First-principles data

Crystal; Symmetry; System; experimental value; Theory; Remark; Incompressibility [GPa]
AuIn2; P-3m1, no. 164; -; -; PET-OMat-S (machine-learned potential); doubtful: it relaxed to a cell whose proportions differ from the given one's by over 8%; 39
InBNAs; P3m1, no. 156; -; -; MACE-MPA-0 (machine-learned potential); -; 73
Ba2ZrPbO6; P4/mmm, no. 123; -; -; DFT-PBE; -; 126
rhombohedral NaAsF6; R-3, no. 148; -; -; DFT (LDA); doubtful: the cell is unstable against strain in DFT; 41
Heusler MnCo2Sb; -; -; -; DFT-PBEsol; -; 179
MgCoO2; Pmn21; -; -; PET-OMat-S (machine-learned potential); -; 124
Bi2SbTe3; P-3m1, no. 164; -; -; PET-OMat-S (machine-learned potential); -; 46
Bi2TeSe; P3m1, no. 156; -; -; PET-OMat-S+D3(BJ) (machine-learned potential); -; 42
HgSiBi2; P3m1, no. 156; -; -; MACE-MPA-0 (machine-learned potential); -; 28
WVO4; P21/c; -; -; MACE-MPA-0 (machine-learned potential); -; 149
HfCr3N4; Pm-3m; -; -; MACE-MPA-0 (machine-learned potential); not the ground state; 223
Ag2AlGaS4; I-4; -; -; PET-MAD-S 1.6 (machine-learned potential); -; 63
bcc Fe; Im-3m, no. 229; -; bulk modulus 168.3 GPa (bcc); DFT-PBEsol; -; 227
zinc-blende InP; F-43m; -; bulk modulus 72.7 GPa; PET-OMat-S (machine-learned potential); -; 58
CuMo3; R-3m; -; -; EAM (force field); doubtful: it relaxed to a cell whose proportions differ from the given one's by over 8%; 119
WSSe; P-3m1, no. 164; -; -; PBE+D3(BJ); -; 61
AlInGa2O6; R3, no. 146; -; -; MACE-MPA-0 (machine-learned potential); -; 186
CdZnO2; P-4m2, no. 115; -; -; DFT (LDA); -; 138
Mg3Sb2; P-3m1, no. 164; -; bulk modulus 38 GPa (trigonal CaAl2Si2-type, 300 K, equation of state fit to powder XRD); PET-OMAD-S (machine-learned potential); -; 45
Rh3Ge; Pm-3m; -; -; PET-OMat-S (machine-learned potential); -; 209
Hg2SeTe; R3m, no. 160; -; -; PET-MAD-S 1.6+D3(BJ) (machine-learned potential); -; 44
Al4Ta3C6; R-3m, no. 166; -; -; PET-OMAD-S (machine-learned potential); -; 221
BaHgO2; R-3m, no. 166; -; -; SevenNet-l3i5 (machine-learned potential); -; 39
TaAs; I41md; on the lattice of TaP; -; PET-MAD-S 1.6+D3(BJ) (machine-learned potential); -; 287